Calculations on CoNi [C2/m, no. 12] with MACE-MPA-0 (machine-learned potential) yield an atomic volume of 10.9 Å3/atom. Calculations on sodium lutetium sulfide (NaLuS₂) [R3̄m, no. 166] with GGA-PBEsol yield an atomic volume of 21.1 Å3/atom. Measurements on it find a volume of 21.49 Å³/atom (293 K, diffraction). Calculations on Ca₂LaIr [Pnma, no. 62] with r²SCAN yield an atomic volume of 30.8 Å3/atom. With r²SCAN, we obtain for Mn2FePtNi6Pd2 [P1] an atomic volume of 12.4 Å3/atom. With DFT-LDA, we obtain for NaSi₃Ge₃ [Cmc2₁, no. 36] an atomic volume of 19.8 Å3/atom. Calculations on Sr2PbS3 [C2/c] with DFT-LDA yield an atomic volume of 25.6 Å3/atom. Calculations on Sr₂Ca₄La [P3m1, no. 156] with MACE-MPA-0 (machine-learned potential) yield an atomic volume of 44.5 Å3/atom. With MS-B86bl, we obtain for antiperovskite Sr₃SnO an atomic volume of 28.2 Å3/atom.